Task: estimate the r2SCAN+rVV10 result for cubic O₃SrTi (uniaxially strained by +1.6% along [110]).
Answer: volume 12.0 Å³/atom
In the lab, unstrained O3SrTi (Pm-3m) shows a volume of 11.91 Å³/atom (diffraction).

Task: estimate the DFT-PBE result for GaIn₂N₄Y (Cm).
Answer: volume 15.5 Å³/atom

Q: What does DFT-r2SCAN give for HfTi2VS8 (P2/m)?
A: The volume is 19.4 Å³/atom.

Task: estimate the DFT-PBE result for alpha-cristobalite-like CO₂.
Answer: volume 7.8 Å³/atom
As measured, CO2 (Pa-3) has a volume of 14.82 Å³/atom (150 K, diffraction).

Task: estimate the PET-OMAD-S (machine-learned potential) result for RuSi (Pnma).
Answer: volume 13.2 Å³/atom

Task: estimate the PBE+D3(BJ) result for B₇InP₈ (P-6m2).
Answer: volume 16.7 Å³/atom

Q: What does DFT-PBEsol give for F₃FeK (I4/mcm)?
A: The volume is 13.6 Å³/atom.
Measurements on F3FeK (Pm-3m) find a volume of 13.98 Å³/atom (diffraction).

Task: estimate the DFT-PBE result for LiS₂Y (R-3m).
Answer: volume 20.4 Å³/atom

Task: estimate the DFT-PBE result for Al2AsSb (P3m1) (remark: doubtful).
Answer: volume 26.8 Å³/atom

Task: estimate the DFT-PBE result for ordered GaP₀.₂₅As₀.₅Sb₀.₂₅ (Pmm2).
Answer: volume 24.4 Å³/atom

Task: estimate the DFT-r2SCAN result for ZrMoSiGe (Pmmm) (at 3 GPa).
Answer: volume 16.3 Å³/atom

Q: What does DFT (LDA) give for LiNa₅Se₆ (Amm2) (remark: doubtful)?
A: The volume is 23.0 Å³/atom.

Q: What does DFT-PBEsol give for ordered In₀.₂₅Ga₀.₂₅Al₀.₅P (Cm)?
A: The volume is 21.5 Å³/atom.

Task: estimate the PET-OMat-S (machine-learned potential) result for SrZn2 (Cmmm).
Answer: volume 25.8 Å³/atom
Experimentally, SrZn2 (Imma) has a volume of 24.28 Å³/atom (diffraction).

Task: estimate the PET-OMat-S (machine-learned potential) result for Cu2ZnSnSSe3 (Cm) (+3% biaxial strain in the (001) plane).
Answer: volume 23.4 Å³/atom

Task: estimate the GFN1-xTB (tight binding) result for rutile O₂Ti (ε_biax = +3% in the (110) plane).
Answer: volume 9.7 Å³/atom
Measurements on unstrained O2Ti (P42/mnm) find a volume of 10.40 Å³/atom (diffraction).

Q: What does DFT-PBE give for InNSm₃ (Pm-3m) (uniaxially strained by +1.5% along [001])?
A: The volume is 25.3 Å³/atom.
Experiment gives unstrained InNSm3 (Pm-3m) a volume of 23.64 Å³/atom (diffraction).

Task: estimate the DFT-PBE result for ordered SnS₀.₂Se₀.₈ (R-3m).
Answer: volume 27.6 Å³/atom

Q: What does MACE-MPA-0 (machine-learned potential) give for N₃Nb₂Ta (Cmcm) (Cmcm-type order, 56% pairs of dissimilar atoms)?
A: The volume is 10.8 Å³/atom.

Task: estimate the GFN1-xTB (tight binding) result for Ti2Pt3Se10 (P-3m1) (+2.4% biaxial strain in the (0001) plane).
Answer: volume 19.2 Å³/atom

Task: estimate the r2SCAN+D3(BJ) result for ordered W₀.₅Mo₀.₅STe (Cm).
Answer: volume 22.2 Å³/atom

Q: What does DFT-PBE give for B₂GeO₆Pb (R-3) (ε_biax = -0.5% in the (0001) plane)?
A: The volume is 11.4 Å³/atom.

Q: What does CHGNet 0.3.0 (machine-learned potential) give for HfO₄V (P-4m2) (at p = 3 GPa)?
A: The volume is 10.6 Å³/atom.

Q: What does BLYP give for SnGe7Si4 (P3m1) (+3% biaxial strain in the (0001) plane)?
A: The volume is 26.5 Å³/atom.

Task: estimate the DFT (LDA) result for S₃W (P4/nmm).
Answer: volume 27.1 Å³/atom

Task: estimate the rev-vdW-DF2 result for SiCN₂H₅BrCl₂ (Pmm2) (at p = 0.5 GPa).
Answer: volume 14.6 Å³/atom

Q: What does SevenNet-0 (machine-learned potential) give for Fe4PtNi3 (C2/m) (+1.5% biaxial strain in the (001) plane)?
A: The volume is 11.9 Å³/atom.

Q: What does DFT (LDA) give for ordered TiGa₀.₅Al₀.₅ (P4/mmm) (ε_biax = +2.25% in the (001) plane)?
A: The volume is 15.2 Å³/atom.

Q: What does DFT-PBEsol give for Ca₂GeO₄ (P2₁/c)?
A: The volume is 14.1 Å³/atom.
As measured, Ca2GeO4 (Pnma) has a volume of 14.46 Å³/atom (295 K, diffraction).

Q: What does PET-OMAD-S (machine-learned potential) give for BaS (P6₃/mmc) (optimized from the NiAs prototype)?
A: The volume is 32.0 Å³/atom.
Experiment gives BaS (Fm-3m) a volume of 32.58 Å³/atom (diffraction).

Task: estimate the DFT-r2SCAN result for half-Heusler GePtTi (ε_biax = +1% in the (111) plane).
Answer: volume 17.7 Å³/atom

Task: estimate the AM05 result for NaO (Pm-3m).
Answer: volume 11.5 Å³/atom
Experimentally, NaO (P-62m) has a volume of 12.40 Å³/atom (diffraction).